Computed values

Formula; Space group; Theory; Computed Eg [eV]; observed
yttrium vanadium oxide YVO4; No. 14; HSE; 4.90; YVO4 (zircon, I41/amd): band gap 3.8 eV (single crystal, optical absorption and reflectance)
Mg3AsP; No. 156; r²SCAN+rVV10; 1.49; -
Cd4TeSe3; No. 25; HSE; 1.28; -
Na3AgPd2Te4; Pmn21; r²SCAN+rVV10; 0.69; -
Ca2Ga(CN2)2N; No. 143; r²SCAN; 2.06; -
CsMg(BF4)3; No. 148; HSE; 9.83; -
MnAl(AsO4)2; C2; HSE; 3.70; -
LiBa4LaIr2O12; R-3m; HSE; 1.76; -
RhPS; No. 29; HSE; 2.23; -
yttrium vanadium molybdenum oxide Y2VMoO6; No. 14; HSE; 2.14; -
magnesium tungsten molybdenum nitride MgW2MoN6; No. 160; HSE; 1.56; -
intermetallic Co4Sn; No. 166; r²SCAN; 0.00; -
Ba2CuNiMn2N3; Immm; r²SCAN; 0.00; -
calcium aluminum fluoride Ca2Al5F19; No. 2; HSE; 9.67; -
hexagonal ZnSe; -; HSE; 2.38; band gap 2.8 eV (wurtzite)
IrTeF7; P1; r²SCAN+rVV10; 1.82; -